DFT results

Crystal; Symmetry; Case; Method; Remark; Result; experimental value
LaCu5; F-43m; -; vdW-DF-C09; -; bulk modulus K 126 GPa; -
PdPbS2Te; C2/m; -; r2SCAN+rVV10; -; heat of formation -0.35 eV per atom; -
Pb2Sn2CdS5; R3m; -; PBEsol; -; heat of formation -0.50 eV per atom; -
CsBiS2; R3m; on the lattice of RbBiS2; r²SCAN; -; bulk modulus K 54 GPa; -
Hf2PtSe3Te3; Cm; -; r2SCAN+D3(BJ); -; mean atomic volume 26.7 Å³/atom; -
Hf4RuAg3; P4/mmm; -; r2SCAN-L; -; heat of formation -0.08 eV per atom; -
Zr4N2O5; I4cm; -1% biaxial strain in the (110) plane; MACE-MPA-0+D3(BJ) (machine-learned potential); -; mean atomic volume 12.0 Å³/atom; -
Hf2VSe4Te2; C2/m; pressure: 3 GPa; HSE06+D3(BJ); -; maximum spin magnetic moment on a single atom 1.820 Bohr magnetons; -
CrNb2CN2; I4/mmm; -; HISS; -; maximum spin magnetic moment on a single atom 2.571 Bohr magnetons; -
In5AlP4As2; P3m1; +1% biaxial strain in the (11-20) plane; PBEsol; -; mean atomic volume 25.7 Å³/atom; -
Sc2HfZr3Al6; Imm2; ordering with Imm2 symmetry, 67% of pairs unlike; PBEsol; doubtful: it relaxed to a cell whose proportions differ from the given one's by over 8%; "electronic density of states near the Fermi level (within about 0.4 eV) 0.759 states/eV per atom; energy relative to the Imm2 ordering with 33% unlike pairs -5.447 meV atom⁻¹"; -
Cd2Hg2STe3; P3m1; -; LDA; -; heat of formation -0.25 eV per atom; -
hcp Y; P6_3/mmc; -; r²SCAN; -; mean atomic volume 33.5 Å³/atom; volume 33.79 Å³/atom (diffraction)
Mo2Ru7Co3; Pm; +6.75% shear strain between [100] and [010]; HSE06; -; calculated VBM–CBM gap 0.00 eV; -
Hg3Zn5S5Se3; P3m1; (0001) in-plane biaxial strain of -1%; HSE06; -; calculated direct band gap 0.633 eV; -
SrRuAs; P4/nmm; -; rVV10; -; mean atomic volume 25.4 Å³/atom; -
SnSe2; R-3m; -; HSE06+D3(BJ); -; calculated VBM–CBM gap 0.98 eV; SnSe2 (P-3m1): band gap 1.02 eV
BaAl2HfO6; I-42m; -; r²SCAN; -; hole conductivity effective mass (directional harmonic mean) 1.023 m_e; -
HfNi6Al; Amm2; at the lattice parameters of HfPd6Al; PBEsol; -; calculated VBM–CBM gap 0.00 eV; -
Na2CdPbO4; P2/m; -; r²SCAN; -; calculated direct band gap 1.034 eV; -
Fe2CoPt3Ni2; R3m; -; EAM (force field); -; mean atomic volume 12.5 Å³/atom; -
NaCrSe2; P-3m1; -; r²SCAN; -; "hole conductivity effective mass (directional harmonic mean) 0.666 m_e; arithmetic mean of the Voigt and Reuss shear moduli 34.14 GPa; VRH Young's modulus 84.43 GPa; stiffness matrix element C11 114.5 GPa; stiffness matrix element C12 33.33 GPa; stiffness matrix element C13 25.25 GPa"; -
wurtzite-stannite Ag2HgSnSe4; -; uniaxial strain ε = -1% along [001]; MACE-MPA-0 (machine-learned potential); -; mean atomic volume 29.2 Å³/atom; unstrained Ag2HgSnSe4 (Pmn21): volume 27.13 Å³/atom (diffraction)
A15 Cr3Pt; -; (111) in-plane biaxial strain of +1.5%; PBEsol; -; mean atomic volume 12.4 Å³/atom; unstrained Cr3Pt (Pm-3n): volume 13.03 Å³/atom (diffraction)
IrCu; Pm-3m; -; HSE06; -; bulk modulus K 246 GPa; -
CuPO3; P4_2/mnm; -; PBEsol; -; heat of formation -1.50 eV per atom; -
BS; Fmm2; at the lattice parameters of BSe; LDA; -; calculated VBM–CBM gap 1.41 eV; unstrained BS (rhombohedral layered r-BS, R-3m): band gap 3.1 eV (powder, 300 K, UV-visible absorption spectroscopy)
TiMnCo4Pb2; P4/nmm; -; LDA; -; "electronic density of states near the Fermi level (within about 0.4 eV) 0.686 states/eV per atom; spin polarization P close to the Fermi level -2.88 %; maximum spin magnetic moment on a single atom 3.248 Bohr magnetons"; -
Ti3AlC2; P63/mmc; -2% biaxial strain in the (11-20) plane; r2SCAN+D3(BJ); -; mean atomic volume 12.1 Å³/atom; -
Al7P6Sb; Cm; uniaxial strain ε = -0.75% along [010]; HSE06; -; calculated direct band gap 1.139 eV; -
OF2; Pnma; -; HSE06+D3(BJ); -; calculated direct band gap 5.436 eV; -
MgSiO3; Pbca; +3% shear strain between [010] and [001]; DSH; -; calculated direct band gap 8.795 eV; unstrained MgSiO3 (enstatite, Pbca): band gap 8.8 eV (300 K, normal-incidence specular reflectance)